{"compound": "magnesium chromite", "space_group": "Cmcm, no. 63", "system": "S_O (next to 3 Cr and 2 Mg), site fraction 1/24", "expt.": "MgCr2O4 (Fd-3m): band gap 3.47 eV (nanostructure, UV-vis absorbance)", "method": "WC", "remark": "not the ground state", "calculated max. energy gap near EF [eV]": 0.511, "calculated E_LUMO − E_HOMO [eV]": 0.511}